| compound | symmetry | system | method | remark | result | experimental value |
|---|---|---|---|---|---|---|
| Pb2ZrTiO6 | Amm2 | - | r²SCAN | doubtful: it includes the strain energy of another functional's geometry | formation energy -2.6 eV per atom | - |
| (100)-oriented cubic germanium(II) telluride surface | Fm$\bar{3}$m | 12.0 Å thick layer | r²SCAN | doubtful: the cells may differ in a second way, such as a distortion that only some of them made, so their differences needn't come from the stated change | calculated VBM–CBM gap 0.3 eV | bulk GeTe (distorted rock salt, R3m): band gap 0.6 eV |
| In$_{2}$GaAl$_{2}$P$_{5}$ | Cm | neutral interstitial Al, 30-atom simulation cell, with respect to the elemental phases | WC | doubtful: it includes the strain energy of another functional's geometry | formation enthalpy 2.5 eV | - |
| Ti3IrSi4 | Pm | Zn substituting for Si (site 1 of 4), 1 in 16 | PBEsol | - | energy of substitution 0.8 eV | - |